Within r²SCAN, tetragonal intermetallic FeNi4(101) surface in I4/m is found to have a surface energy of 2.59 J/m².

Interstitial H in LaMg9Pd3 in C2/m was studied in r²SCAN (remark: in a cell of 13 atoms), where its binding energy of one added H atom equals 0.37 eV and its volume that one added H atom takes up equals -0.8 Å³.

cubic LiCa4B3N6 in Im-3m was studied in r²SCAN, where its density equals 2.65 g/cm³, its energy above competing phases equals -41 meV/atom and its cohesive energy equals 5.43 eV/atom. Experiment gives it a density of 2.615 g/cm³ (cubic, X-ray density).

Within r2SCAN+rVV10, tetragonal magnesium zirconium nitride MgZr3N4 in I4/mmm is found to have an energy of formation of -1.87 eV per atom.

orthorhombic calcium bismuth oxide CaBi4O9 in Cmc2_1 was studied in r²SCAN, where its bulk modulus equals 68 GPa.

Within r²SCAN, the (010) surface of Cu2CdGeTeSe3 in Cm (remark: on (010), next to Cd, Cu and Se) is found to have an energy of H2's fragments side by side in r2SCAN of 0.04 eV.

Within r²SCAN, orthorhombic intermetallic Sr2Ni9Sn in Cmmm is found to have a bulk modulus of 121 GPa.

Within r²SCAN, tetragonal intermetallic Fe7Ni3 in P4/mmm is found to have a shear modulus of 33 GPa and a Young's modulus of 94 GPa.

triclinic bismuth titanium niobium oxide BiTiNbO6 in P1 was studied in r2SCAN+rVV10, where its calculated band gap equals 2.84 eV.

monoclinic La6As5Se(131) surface in C2/m was studied in r²SCAN, where its surface energy equals 0.64 J/m².

Within r²SCAN, schreibersite (triiron phosphide) is found to have an elongation of the equilibrium shape of 1.24, a flatness of the equilibrium shape of 1, a share of the equilibrium shape on its main form of face of 61 %, a mean surface energy of the equilibrium shape of 1.51 J/m², a formation energy of a 5 nm particle of -0.118 eV per atom and a sphericity of the equilibrium shape of 0.88.

orthorhombic bismuth metasilicate in Cmc2_1 was studied in r2SCAN+rVV10, where its flatness of the equilibrium shape equals 1.046 and its mean surface energy of the equilibrium shape equals 1.01 J/m².

Within the study of doping limits (r2SCAN, against HSE06's band edges), tetragonal silver zinc indium oxide AgZn2InO4 in I-42m is found to have a n-type doping limit below the conduction-band bottom of -0.21 eV and a p-type doping limit above the valence-band top of 1.58 eV.

Within the study of a defect (r2SCAN, against HSE06's band edges), an aluminum atom occupying a titanium lattice site in cation-ordered orthorhombic zinc titanium nitride is found to have a defect's formation energy in mid-gap, under the growth that favours it of 0.56 eV.

Within r²SCAN, tetragonal scandium zirconium nitride Sc2ZrN3(110) surface in I4/mmm is found to have an adsorption energy of whole NH3 in r2SCAN of -0.73 eV.

Within r²SCAN, triclinic intermetallic Fe4Ni3(02-1) surface in P-1 is found to have a surface energy of 2.30 J/m².

Within r2SCAN+rVV10, triclinic In15TcSe16S8 in P1 (remark: the magnetic order is undecided) is found to have a largest atomic moment of 2.36 μB, a magnetisation of 0.04 T and a lead of parallel spins over the best other order of -1 meV per magnetic atom.

Within r²SCAN, orthorhombic V5SiC2(015) surface in Immm is found to have a surface energy of 2.71 J/m².

Within r2SCAN+rVV10, tetragonal Sr2Ca2P2O in I4/mmm is found to have a shear modulus of 47 GPa and a Young's modulus of 112 GPa.

Within r²SCAN, monoclinic Ag8Zn3Sc4TiF28(011) surface in Pm (remark: may be polar) is found to have a surface energy of 0.37 J/m².

Within r²SCAN, hexagonal tantalum gallium carbide Ta4GaC3 in P6_3/mmc is found to have a volume of 12.7 Å³ per atom.

monoclinic monocalcium aluminate (CaAl2O4) in P2_1 was studied in a hybrid's calculation of manganese's light (HSE06 ΔSCF on r2SCAN+U's structure, scaled to measurement), where its energy of Mn²⁺'s emission equals 2.321 eV.

Within r2SCAN+rVV10, orthorhombic intermetallic Zr2Ga3(011) surface in Fdd2 is found to have a surface energy of 2.07 J/m².

CrVO4-type thallium(III) phosphate was studied in HSE06, where its calculated band gap equals 2.57 eV.